compound & symmetry & system & functional & remark & result & observed \\
\hline
GaAlSbBi & Pmm2 & - & PET-MAD-S 1.6 (machine-learned potential) & - & arithmetic mean of the Voigt and Reuss shear moduli 25.70 GPa; VRH-averaged elastic modulus E 65.14 GPa; ν_VRH 0.267; polycrystalline P-wave velocity 3.740 km/s; transverse elastic wave velocity in the polycrystal 2.108 km/s; Θ_D (elastic) 223.0 K & - \\
InSc5N6 & P2/m & - & MACE-MPA-0 (machine-learned potential) & - & arithmetic mean of the Voigt and Reuss shear moduli 139.2 GPa; VRH-averaged elastic modulus E 334.8 GPa & - \\
Ti5NbN6 & P-3m1 & - & MACE-MPA-0 (machine-learned potential) & - & arithmetic mean of the Voigt and Reuss shear moduli 155.7 GPa; VRH-averaged elastic modulus E 388.7 GPa; elastic stiffness constant C11 456.8 GPa; elastic stiffness constant C12 142.3 GPa; elastic stiffness constant C13 178.8 GPa; elastic stiffness constant C33 402.3 GPa & - \\
Sn3Ni3Sb & Cm & - & PET-OMat-S (machine-learned potential) & - & arithmetic mean of the Voigt and Reuss shear moduli 43.67 GPa; VRH-averaged elastic modulus E 114.4 GPa & - \\
Al3Ga3NAs5 & Pmm2 & - & MACE-MPA-0 (machine-learned potential) & - & arithmetic mean of the Voigt and Reuss shear moduli 30.35 GPa; VRH-averaged elastic modulus E 79.95 GPa; ν_VRH 0.317; Vickers hardness (empirical model) 4.583 GPa; polycrystalline P-wave velocity 5.072 km/s; transverse elastic wave velocity in the polycrystal 2.625 km/s & - \\
InS & C2/m & - & PET-OMAD-S+D3(BJ) (machine-learned potential) & - & arithmetic mean of the Voigt and Reuss shear moduli 23.50 GPa; VRH-averaged elastic modulus E 62.01 GPa; ν_VRH 0.319 & - \\
GaIn3P4 & P-43m & on the lattice of In3GaAs4 & PET-OMat-S (machine-learned potential) & - & arithmetic mean of the Voigt and Reuss shear moduli 30.60 GPa; VRH-averaged elastic modulus E 69.76 GPa; elastic stiffness constant C11 62.43 GPa; elastic stiffness constant C12 17.23 GPa; elastic stiffness constant C44 37.48 GPa; ν_VRH 0.140 & - \\
WMnO4 & Cmmm & - & SevenNet-0 (machine-learned potential) & - & arithmetic mean of the Voigt and Reuss shear moduli 47.82 GPa; VRH-averaged elastic modulus E 126.7 GPa & - \\
zinc blende cadmium monoxide & - & - & PET-OMat-S (machine-learned potential) & - & arithmetic mean of the Voigt and Reuss shear moduli 19.47 GPa; VRH-averaged elastic modulus E 54.56 GPa; elastic stiffness constant C11 104.9 GPa; elastic stiffness constant C12 85.28 GPa; elastic stiffness constant C44 30.72 GPa; ν_VRH 0.401 & - \\
double perovskite cesium sodium scandium chloride & Fm-3m & - & PET-MAD-S 1.6 (machine-learned potential) & - & arithmetic mean of the Voigt and Reuss shear moduli 15.11 GPa; VRH-averaged elastic modulus E 37.05 GPa; elastic stiffness constant C11 47.95 GPa; elastic stiffness constant C12 9.85 GPa; elastic stiffness constant C44 12.93 GPa; ν_VRH 0.226 & - \\
SnPb4Se5 & I4/mmm & - & PET-OMAD-S (machine-learned potential) & - & arithmetic mean of the Voigt and Reuss shear moduli 21.71 GPa; VRH-averaged elastic modulus E 56.62 GPa; elastic stiffness constant C11 77.17 GPa; elastic stiffness constant C12 57.18 GPa; elastic stiffness constant C13 10.13 GPa; elastic stiffness constant C33 124.4 GPa & - \\
BN & P-6m2 & - & LDA & - & arithmetic mean of the Voigt and Reuss shear moduli 97.90 GPa; VRH-averaged elastic modulus E 239.2 GPa; elastic stiffness constant C11 924.6 GPa; elastic stiffness constant C12 223.4 GPa; elastic stiffness constant C13 0.43 GPa & BN (cubic, F-43m): shear modulus 409 GPa; BN (phase not stated): Young's modulus 83 GPa (ceramic, hot pressed, about 5% porosity) \\
RbCsGeF6 & P3m1 & - & SevenNet-l3i5 (machine-learned potential) & - & arithmetic mean of the Voigt and Reuss shear moduli 7.50 GPa; VRH-averaged elastic modulus E 18.87 GPa; elastic stiffness constant C11 36.59 GPa; elastic stiffness constant C12 13.48 GPa; elastic stiffness constant C13 6.47 GPa; elastic stiffness constant C33 11.93 GPa & - \\
AgCuAl2 & P2/m & - & PET-OMAD-S (machine-learned potential) & - & arithmetic mean of the Voigt and Reuss shear moduli 51.64 GPa; VRH-averaged elastic modulus E 134.3 GPa; ν_VRH 0.301; polycrystalline P-wave velocity 5.341 km/s; transverse elastic wave velocity in the polycrystal 2.852 km/s; Θ_D (elastic) 386.9 K & - \\
Pd (palladium) & Fm-3m & - & PET-OMAD-S (machine-learned potential) & - & arithmetic mean of the Voigt and Reuss shear moduli 32.33 GPa; VRH-averaged elastic modulus E 92.16 GPa; elastic stiffness constant C11 219.8 GPa; elastic stiffness constant C12 198.9 GPa; elastic stiffness constant C44 65.58 GPa & shear modulus 43 GPa (polycrystal, 298 K, coarse-grained, ultrasonic), Young's modulus 117 GPa (99.5% purity), C11 224 GPa (single crystal, 298 K), C12 176 GPa (cubic, single crystal), C44 71.73 GPa (single crystal, 300 K) \\
WS2 (tungsten(IV) sulfide) & P6_3/mmc & - & PET-MAD-S 1.6+D3(BJ) (machine-learned potential) & - & arithmetic mean of the Voigt and Reuss shear moduli 45.98 GPa; VRH-averaged elastic modulus E 113.4 GPa; elastic stiffness constant C11 262.6 GPa; elastic stiffness constant C12 72.18 GPa; elastic stiffness constant C13 11.78 GPa; elastic stiffness constant C33 69.90 GPa & WS2 (P63/mmc): Young's modulus 302.4 GPa (monolayer) \\
YF3 & Pm-3m & - & PET-OMat-S (machine-learned potential) & - & arithmetic mean of the Voigt and Reuss shear moduli 28.18 GPa; VRH-averaged elastic modulus E 74.74 GPa; elastic stiffness constant C11 191.6 GPa; elastic stiffness constant C12 11.72 GPa; elastic stiffness constant C44 9.44 GPa & - \\
Cu2NiIr2Ru3 & C222 & - & PET-OMat-S (machine-learned potential) & - & arithmetic mean of the Voigt and Reuss shear moduli 100.9 GPa; VRH-averaged elastic modulus E 265.6 GPa; ν_VRH 0.317; polycrystalline P-wave velocity 5.235 km/s; transverse elastic wave velocity in the polycrystal 2.712 km/s; Θ_D (elastic) 382.3 K & - \\
Cr3Ge2 & P-6m2 & - & PET-OMat-S (machine-learned potential) & - & arithmetic mean of the Voigt and Reuss shear moduli 66.21 GPa; VRH-averaged elastic modulus E 151.6 GPa; elastic stiffness constant C11 212.2 GPa; elastic stiffness constant C12 97.40 GPa; elastic stiffness constant C13 -22.09 GPa; elastic stiffness constant C33 153.8 GPa & - \\
Hg5ZnS6 & Pm & - & SevenNet-l3i5+D3(BJ) (machine-learned potential) & - & arithmetic mean of the Voigt and Reuss shear moduli 12.88 GPa; VRH-averaged elastic modulus E 35.97 GPa; ν_VRH 0.396; polycrystalline P-wave velocity 3.260 km/s; transverse elastic wave velocity in the polycrystal 1.353 km/s; Θ_D (elastic) 156.3 K & - \\
CdMgSe2 & R3m & on the lattice of MgCdS2 & SevenNet-0+D3(BJ) (machine-learned potential) & - & arithmetic mean of the Voigt and Reuss shear moduli 7.07 GPa; VRH-averaged elastic modulus E 20.69 GPa; elastic stiffness constant C11 106.7 GPa; elastic stiffness constant C12 87.37 GPa; elastic stiffness constant C13 83.27 GPa; elastic stiffness constant C33 110.7 GPa & - \\
PtPd2NiSi2 & P-4m2 & - & PET-OMat-S (machine-learned potential) & - & arithmetic mean of the Voigt and Reuss shear moduli 41.43 GPa; VRH-averaged elastic modulus E 114.9 GPa; elastic stiffness constant C11 227.7 GPa; elastic stiffness constant C12 134.2 GPa; elastic stiffness constant C13 144.2 GPa; elastic stiffness constant C33 219.5 GPa & - \\
Al2O3 (aluminum(III) oxide) & Fdd2 & - & PET-OMat-S (machine-learned potential) & - & arithmetic mean of the Voigt and Reuss shear moduli 113.1 GPa; VRH-averaged elastic modulus E 283.7 GPa; ν_VRH 0.255; polycrystalline P-wave velocity 9.340 km/s; transverse elastic wave velocity in the polycrystal 5.360 km/s; Θ_D (elastic) 865.1 K & Al2O3 (R-3c): transverse speed of sound 6200 m/s (ceramic, 293 K, 99.8% Al2O3, 0.2% MgO, 96% dense); Al2O3 (corundum, R-3c): longitudinal speed of sound 10.84 km/s (isotropic polycrystalline average); Al2O3 (phase not stated): Young's modulus 400 GPa (bulk value), Poisson's ratio 0.27 (ceramic, 99.7 wt.% purity), Debye temperature 923 K; Al2O3 (α, R-3c): shear modulus 150 GPa (long fibre, about 10 um diameter) \\
Mn2Cu2AsP & P4mm & - & SevenNet-l3i5 (machine-learned potential) & not the ground state & arithmetic mean of the Voigt and Reuss shear moduli 43.82 GPa; VRH-averaged elastic modulus E 112.1 GPa; elastic stiffness constant C11 139.2 GPa; elastic stiffness constant C12 80.37 GPa; elastic stiffness constant C13 36.27 GPa; elastic stiffness constant C33 176.4 GPa & - \\
Hf2BO & R-3m & - & MACE-MPA-0 (machine-learned potential) & - & arithmetic mean of the Voigt and Reuss shear moduli 84.10 GPa; VRH-averaged elastic modulus E 214.7 GPa; elastic stiffness constant C11 271.2 GPa; elastic stiffness constant C12 110.1 GPa; elastic stiffness constant C13 102.7 GPa; elastic stiffness constant C33 265.8 GPa & - \\
SnSiO4 & Pc & - & PBEsol & - & arithmetic mean of the Voigt and Reuss shear moduli 22.91 GPa; VRH-averaged elastic modulus E 56.31 GPa; ν_VRH 0.229; polycrystalline P-wave velocity 4.112 km/s; transverse elastic wave velocity in the polycrystal 2.439 km/s & - \\
CuMo3WTa & R3m & - & MACE-MPA-0 (machine-learned potential) & - & arithmetic mean of the Voigt and Reuss shear moduli 78.89 GPa; VRH-averaged elastic modulus E 213.5 GPa; elastic stiffness constant C11 362.2 GPa; elastic stiffness constant C12 214.6 GPa; elastic stiffness constant C13 160.7 GPa; elastic stiffness constant C33 388.9 GPa & - \\
HgAu2SiTe4 & I-42m & - & PBEsol & - & arithmetic mean of the Voigt and Reuss shear moduli 15.69 GPa; VRH-averaged elastic modulus E 42.98 GPa; elastic stiffness constant C11 68.97 GPa; elastic stiffness constant C12 47.41 GPa; elastic stiffness constant C13 49.62 GPa; elastic stiffness constant C33 62.34 GPa & - \\
In5PAs2Sb2 & Imm2 & - & MACE-MPA-0+D3(BJ) (machine-learned potential) & - & arithmetic mean of the Voigt and Reuss shear moduli 18.38 GPa; VRH-averaged elastic modulus E 49.24 GPa; ν_VRH 0.339; Vickers hardness (empirical model) 2.776 GPa; polycrystalline P-wave velocity 3.713 km/s; transverse elastic wave velocity in the polycrystal 1.831 km/s & - \\
SnGe3Se4 & Cmmm & - & PET-OMat-S (machine-learned potential) & - & arithmetic mean of the Voigt and Reuss shear moduli 30.54 GPa; VRH-averaged elastic modulus E 77.18 GPa; ν_VRH 0.264; polycrystalline P-wave velocity 4.103 km/s; transverse elastic wave velocity in the polycrystal 2.325 km/s; Θ_D (elastic) 267.0 K & - \\
MgFeF4 & Cmmm & - & PBEsol & - & arithmetic mean of the Voigt and Reuss shear moduli 32.99 GPa; VRH-averaged elastic modulus E 89.63 GPa; largest single-site spin moment (m_max) 3.575 μB & - \\
GaAlScN3 & P3m1 & - & PET-OMAD-S (machine-learned potential) & - & arithmetic mean of the Voigt and Reuss shear moduli 141.0 GPa; VRH-averaged elastic modulus E 349.9 GPa; elastic stiffness constant C11 453.4 GPa; elastic stiffness constant C12 130.7 GPa; elastic stiffness constant C13 91.98 GPa; elastic stiffness constant C33 489.3 GPa & - \\